Calculated properties

Calculations on chalcopyrite silver thioaluminate with r2SCANh yield a calculated electronic band gap of 3.18 eV. Measurements on AgAlS2 (I-42d) find a band gap of 3.13 eV (single crystal, room-temperature gap).
With DFT (r2SCAN), we obtain for SrLa5Ni2N6 in P4mm (remark: the magnetic order is undecided) a magnetic moment per atom of 0.09 Bohr magnetons per atom.
With DFT (r2SCAN), we obtain for Ag2SiO5 in P-1 a ΔH_f of -1.10 eV per atom.
Calculations on NbV7O8 in C2/m with r2SCAN+U yield a magnetic moment per atom of 0.00 Bohr magnetons per atom.
Calculations on MgAlBO4 in Pnma with DD-r2SCANH yield a calculated electronic band gap of 10.55 eV.
Calculations on Cs2Cd5Te6 in P-4m2 with HSEsol yield a calculated minimum vertical gap between the valence and conduction bands of 1.24 eV, a calculated E_g (with SOC) of 1.09 eV, a crystal density of 5.38 g/cc and an energy relative to competing phases of 84 meV atom⁻¹.
Calculations on Ca3Ag4Si3 in Amm2 with DFT (r2SCAN) yield an atomic volume of 20.4 Å^3/atom.
With DFT (r2SCAN), we obtain for zincblende chromous sulfide a B_0 of 74 GPa.